Compound; Space group; Case; Method; Result; observed
tetragonal N1 Zr2; P42/mnm, No. 136; -; DFT (PBEsol); "a 5.371 angstrom; length of lattice vector c 3.275 angstrom; density ρ 6.905 g/cm³; mean nearest-neighbor separation 2.250 angstrom; shortest N–neighbor distance in the first coordination shell 2.250 angstrom; maximum distance from N to its first-shell neighbors 2.253 angstrom"; -
monoclinic Pd2 Rh1; C2/m, No. 12; -; DFT (PBE); "a 14.28 angstrom; lattice parameter b 2.774 angstrom; length of lattice vector c 4.775 angstrom; density ρ 11.76 g/cm³; mean nearest-neighbor separation 2.709 angstrom; interaxial angle β in the conventional cell 109.4 degrees"; -
monoclinic Bi4 Sb2 Te9; C2/m, No. 12; (001)-plane biaxial strain: +1.5%; PBE+D3(BJ); "a 22.94 angstrom; lattice parameter b 4.411 angstrom; length of lattice vector c 11.14 angstrom; density ρ 7.382 g/cm³; mean nearest-neighbor separation 3.078 angstrom; shortest Bi–neighbor distance in the first coordination shell 3.074 angstrom"; -
monoclinic Al1 Co1 Nb2 S2; Pm, No. 6; uniaxial strain ε = -1% along [100]; DFT (PBE); "a 4.977 angstrom; lattice parameter b 3.360 angstrom; length of lattice vector c 5.914 angstrom; density ρ 6.091 g/cm³; mean nearest-neighbor separation 2.348 angstrom; shortest Nb–neighbor distance in the first coordination shell 2.455 angstrom"; -
orthorhombic K3 Nb2 O9 Ta1; Cmmm, No. 65; uniaxial strain ε = +1% along [010]; DFT (PBEsol); "a 5.615 angstrom; lattice parameter b 17.09 angstrom; length of lattice vector c 3.984 angstrom; density ρ 5.457 g/cm³; mean nearest-neighbor separation 2.158 angstrom; shortest Nb–neighbor distance in the first coordination shell 1.992 angstrom"; -
trigonal C5 Si4 Sn1; P3m1, No. 156; -; DFT (PBEsol); "a 3.179 angstrom; length of lattice vector c 13.07 angstrom; density ρ 4.227 g/cm³; mean nearest-neighbor separation 1.904 angstrom; shortest Sn–neighbor distance in the first coordination shell 2.051 angstrom; maximum distance from Sn to its first-shell neighbors 2.187 angstrom"; -
ilmenite-type ZnGeO3; R-3; at 3 GPa; DFT (PBEsol); "a 4.964 angstrom; length of lattice vector c 13.72 angstrom; density ρ 6.329 g/cm³; mean nearest-neighbor separation 1.895 angstrom; shortest Ge–neighbor distance in the first coordination shell 1.873 angstrom; maximum distance from Ge to its first-shell neighbors 1.936 angstrom"; ZnGeO3 (ilmenite type, high-pressure phase, R-3): a = 4.957, c = 13.86 Å
Ge3 S2 Se2 Sn1; -; 2D slab; DFT (PBE); "a 4.339 angstrom; lattice parameter b 7.863 angstrom; mean nearest-neighbor separation 2.505 angstrom; out-of-plane distance between the outermost atoms 2.696 angstrom"; -
trigonal Co1 Ru5; P-3m1, No. 164; (0001)-plane biaxial strain: +3%; DFT (PBE); "a 2.785 angstrom; length of lattice vector c 24.83 angstrom; density ρ 11.24 g/cm³; mean nearest-neighbor separation 2.607 angstrom; shortest Co–neighbor distance in the first coordination shell 2.563 angstrom; maximum distance from Co to its first-shell neighbors 2.785 angstrom"; -
trigonal N4 Nb2 Ta1 Ti1; P3m1, No. 156; (0001)-plane biaxial strain: +1.5%; DFT (r2SCAN); "a 3.002 angstrom; length of lattice vector c 10.87 angstrom; density ρ 9.217 g/cm³; mean nearest-neighbor separation 2.192 angstrom; shortest N–neighbor distance in the first coordination shell 2.168 angstrom; maximum distance from N to its first-shell neighbors 2.230 angstrom"; -
orthorhombic Co1 Fe2 Pd1; Cmmm, No. 65; -; DFT (PBEsol); "a 5.527 angstrom; lattice parameter b 12.96 angstrom; length of lattice vector c 2.701 angstrom; density ρ 9.513 g/cm³; mean nearest-neighbor separation 2.430 angstrom; shortest Fe–neighbor distance in the first coordination shell 2.256 angstrom"; -
ZrTiPb2; Pmma; -; DFT (LDA); "a 8.266 angstrom; lattice parameter b 4.108 angstrom; length of lattice vector c 5.031 angstrom; density ρ 10.76 g/cm³; mean nearest-neighbor separation 2.914 angstrom; shortest Ti–neighbor distance in the first coordination shell 2.914 angstrom"; -
rhombohedral Ga1 In1 N2; R3m, No. 160; -; DFT (PBEsol); "a 3.350 angstrom; length of lattice vector c 16.55 angstrom; density ρ 6.583 g/cm³; mean nearest-neighbor separation 1.992 angstrom"; -
monoclinic Cr2 Er2 Ge5 Mn2; C2/c, No. 15; -; DFT (PBE); "a 9.401 angstrom; lattice parameter b 16.85 angstrom; length of lattice vector c 5.416 angstrom; interaxial angle β in the conventional cell 121.4 degrees"; -
tetragonal Ca1 O6 Pb1 Sn2; P4/mmm, No. 123; under 20 GPa; DFT (PBEsol); "a 3.917 angstrom; length of lattice vector c 7.835 angstrom; density ρ 8.023 g/cm³; mean nearest-neighbor separation 2.113 angstrom; shortest Ca–neighbor distance in the first coordination shell 2.715 angstrom; maximum distance from Ca to its first-shell neighbors 2.769 angstrom"; -
TiV2NbO8; Pmmm; -; DFT (PBEsol); "a 2.927 angstrom; lattice parameter b 6.512 angstrom; length of lattice vector c 6.566 angstrom; density ρ 4.918 g/cm³; mean nearest-neighbor separation 1.953 angstrom; shortest V–neighbor distance in the first coordination shell 1.949 angstrom"; -
orthorhombic Ga1 La1 O3; Imma, No. 74; -; DFT (PBEsol); "a 5.470 angstrom; lattice parameter b 7.741 angstrom; length of lattice vector c 5.537 angstrom; density ρ 7.271 g/cm³; mean nearest-neighbor separation 2.056 angstrom; shortest Ga–neighbor distance in the first coordination shell 1.974 angstrom"; Ga1 La1 O3 (perovskite, Pnma): density = 7.208 g/cm³ (from unit-cell volume)
trigonal In1 N3 Y2; P-3m1, No. 164; uniaxial strain ε = -1% along [0001]; DFT (LDA); "a 3.387 angstrom; length of lattice vector c 16.12 angstrom; density ρ 6.939 g/cm³; mean nearest-neighbor separation 2.367 angstrom; shortest Y–neighbor distance in the first coordination shell 2.352 angstrom; maximum distance from Y to its first-shell neighbors 2.401 angstrom"; -
orthorhombic Cl1 Cu2 Li2 N1; Immm, No. 71; (010)-plane biaxial strain: +0.5%; DFT (PBEsol); "a 4.005 angstrom; lattice parameter b 8.332 angstrom; length of lattice vector c 11.48 angstrom; density ρ 3.302 g/cm³; mean nearest-neighbor separation 1.935 angstrom; shortest Li–neighbor distance in the first coordination shell 1.993 angstrom"; -
monoclinic Bi1 S2; C2/m, No. 12; uniaxial strain ε = +1.6% along [100]; DFT (PBEsol); "a 16.01 angstrom; lattice parameter b 3.968 angstrom; length of lattice vector c 11.25 angstrom; density ρ 6.495 g/cm³; mean nearest-neighbor separation 2.456 angstrom; shortest S–neighbor distance in the first coordination shell 2.057 angstrom"; -
monoclinic Co8 Ge1 Si3; Pm, No. 6; spin-restricted; DFT (PBEsol); "a 4.841 angstrom; lattice parameter b 3.685 angstrom; length of lattice vector c 7.028 angstrom; density ρ 8.322 g/cm³; mean nearest-neighbor separation 2.294 angstrom"; -
orthorhombic Ge2 S1 Se1; Pmn21, No. 31; under 1.5 GPa; rVV10; "a 3.821 angstrom; lattice parameter b 10.80 angstrom; length of lattice vector c 4.367 angstrom; density ρ 4.724 g/cm³; mean nearest-neighbor separation 2.531 angstrom; shortest S–neighbor distance in the first coordination shell 2.466 angstrom"; -
trigonal Ga1 In1 N1 Sb1; P3m1, No. 156; -; rVV10; "a 3.311 angstrom; length of lattice vector c 26.71 angstrom; density ρ 6.291 g/cm³; mean nearest-neighbor separation 2.450 angstrom; shortest Sb–neighbor distance in the first coordination shell 2.748 angstrom; maximum distance from Sb to its first-shell neighbors 3.817 angstrom"; -
cubic CdF2; -; under 8 GPa; DFT (r2SCAN); "a 5.296 angstrom; density ρ 6.725 g/cm³; mean nearest-neighbor separation 2.293 angstrom; shortest Cd–neighbor distance in the first coordination shell 2.293 angstrom; maximum distance from Cd to its first-shell neighbors 2.293 angstrom; volumetric change -5.851 %"; "CdF2 (CaF2 type, Fm-3m) at ambient pressure: density = 6.351 g/cm³ (powder, 303 K, X-ray diffraction); CdF2 (Fm-3m) at ambient pressure: a = 5.393 Å (300 K)"
rhombohedral Pb1 Si9; R3m, No. 160; under 4 GPa; DFT (PBE); "a 3.886 angstrom; length of lattice vector c 48.30 angstrom; density ρ 3.627 g/cm³; mean nearest-neighbor separation 2.357 angstrom; shortest Si–neighbor distance in the first coordination shell 2.312 angstrom; maximum distance from Si to its first-shell neighbors 2.632 angstrom"; -
CaPbTi2O6; P4mm; -; DFT (PBE); "a 5.382 angstrom; length of lattice vector c 4.630 angstrom; density ρ 5.435 g/cm³; mean nearest-neighbor separation 1.979 angstrom"; -
trigonal Hg1 Se2 Zn1; P3m1, No. 156; (0001)-plane biaxial strain: -1%; DFT (r2SCAN); "a 4.128 angstrom; length of lattice vector c 34.90 angstrom; density ρ 6.834 g/cm³; mean nearest-neighbor separation 2.524 angstrom; shortest Se–neighbor distance in the first coordination shell 2.437 angstrom; maximum distance from Se to its first-shell neighbors 2.646 angstrom"; -
VNbSe4; Cmmm; -; DFT (PBEsol); "a 8.670 angstrom; lattice parameter b 8.734 angstrom; length of lattice vector c 3.356 angstrom; density ρ 6.009 g/cm³; mean nearest-neighbor separation 2.457 angstrom; shortest V–neighbor distance in the first coordination shell 2.417 angstrom"; -
orthorhombic Mo2 S8 V1 W1; Pmm2, No. 25; (100)-plane biaxial strain: -2.25%; PBE+D3(BJ); "a 3.172 angstrom; lattice parameter b 11.60 angstrom; length of lattice vector c 5.339 angstrom; density ρ 5.777 g/cm³; mean nearest-neighbor separation 2.361 angstrom; shortest S–neighbor distance in the first coordination shell 2.333 angstrom"; -
PbAsO3; Fm-3m; -; DFT (PBEsol); "a 7.912 angstrom; density ρ 8.854 g/cm³; mean nearest-neighbor separation 2.082 angstrom"; -
orthorhombic Br1 Cl3 K4; Pmmm, No. 47; (010)-plane biaxial strain: +2.4%; DFT (LDA); "a 3.784 angstrom; lattice parameter b 5.130 angstrom; length of lattice vector c 10.68 angstrom; density ρ 2.744 g/cm³; mean nearest-neighbor separation 3.188 angstrom; shortest K–neighbor distance in the first coordination shell 3.187 angstrom"; -
cubic Bi1 Fe1 O6 Pb2; Fm-3m, No. 225; under 4 GPa; DFT (PBEsol); "a 8.060 angstrom; density ρ 9.834 g/cm³; mean nearest-neighbor separation 2.082 angstrom; ⟨d⟩ from the Fe site to its 6 NNs 1.846 angstrom"; -